First-principles data

formula & space group & system & functional & remark & volume [Å³ per atom] & measured \\
\hline
Ba2RuSnO6 & P4/mmm, tetragonal & - & PBEsol & - & 13.3 & - \\
Zn2InAl3O8 & Cm, monoclinic & uniaxial [100] strain of +2% & MACE-MPA-0 (machine-learned potential) & - & 10.9 & - \\
zinc-blende AlAs & F-43m & - & WC & - & 23.3 & volume 22.67 Å³/atom (diffraction) \\
Sc2InGaO6 & R3 & -2.25% biaxial strain in the (10-10) plane & PBE & - & 11.5 & - \\
EuYGaSi3 & Pnma, orthorhombic & - & PBE+U & - & 21.5 & - \\
InGaSc2N4 & I-4, tetragonal & at a pressure of 10 GPa & PET-MAD-S 1.6 (machine-learned potential) & - & 13.1 & - \\
Sn & P63/mmc, hexagonal & - & LDA & - & 34.3 & Sn (I41/amd): volume 27.06 Å³/atom (298 K, diffraction) \\
SnGe3Si2N8 & Imm2 & -1% biaxial strain in the (001) plane & PET-OMat-S (machine-learned potential) & - & 10.1 & - \\
KBiSn2O6 & P4/mmm & - & PBEsol & doubtful & 13.2 & - \\
GaAlO3 & Pm-3m, cubic & - & MS2 & - & 9.5 & - \\
GeSc2Se2Te2 & I-4m2 & -2% biaxial strain in the (001) plane & PBEsol & - & 24.2 & - \\
ZrSi & Cmmm, orthorhombic & - & PBEsol & - & 17.5 & ZrSi (Cmcm): volume 17.49 Å³/atom (diffraction) \\
SrCdOsO4 & I4mm, tetragonal & - & r2SCAN & - & 13.2 & - \\
RuPdNi2Si8 & P4/mmm, tetragonal & - & PBE & - & 14.5 & - \\
Pb2TiTaO6 & P4/mmm, tetragonal & uniaxial [110] strain of -0.8% & MACE-MPA-0 (machine-learned potential) & - & 13.2 & - \\
Pt4GeSi3 & R3m & - & r2SCAN & - & 15.2 & - \\
InScN2 & P3m1, trigonal & - & LAK & - & 15.5 & - \\
bcc Co & - & - & MEAM (force field) & - & 11.1 & Co (Fm-3m): volume 11.17 Å³/atom (diffraction) \\
Mg2TiGeO6 & R3, rhombohedral & (0001) biaxial strain, ε = -0.5% & rigid-ion Morse (force field) & - & 10.2 & - \\
cubic SrTiO3 & Pm-3m, cubic & uniaxial [111] strain of -3% & PBE & - & 12.1 & unstrained SrTiO3 (Pm-3m): volume 11.91 Å³/atom (diffraction) \\
Pb2SnNbO6 & P4/mmm & - & SevenNet-0 (machine-learned potential) & - & 14.1 & - \\
zinc-blende MnN & F-43m, cubic & (110) biaxial strain, ε = +1% & PBE & - & 9.7 & - \\
CaCdBr4 & P2/m & -1.5% uniaxial strain along [001] & PET-OMAD-S+D3(BJ) (machine-learned potential) & - & 27.9 & - \\
zinc-blende BP & F-43m & - & GFN1-xTB (tight binding) & - & 12.0 & volume 11.77 Å³/atom (diffraction) \\
Ag7CuNi4Sn4 & Pm, monoclinic & - & MACE-MPA-0 (machine-learned potential) & - & 16.9 & - \\
GaAl7P8 & R3m, rhombohedral & - & PET-MAD-S 1.6+D3(BJ) (machine-learned potential) & - & 20.2 & - \\
Sn2CO2 & I-4m2 & - & SevenNet-l3i5 (machine-learned potential) & - & 15.4 & - \\
brownmillerite Sr2MnGaO5 & - & - & PBE+U & - & 13.9 & volume 13.39 Å³/atom (diffraction) \\
PbGeO2 & P4mm & - & LDA & - & 15.4 & - \\
TiSnS4 & Imma & -1.5% biaxial strain in the (001) plane & PBEsol & - & 21.2 & - \\
Co3Al2GeO8 & Imm2, orthorhombic & uniaxial [100] strain of -1.5% & PBEsol & - & 9.5 & - \\
In4Al2As5Sb & Cm & -1% biaxial strain in the (100) plane & r2SCAN & - & 27.2 & - \\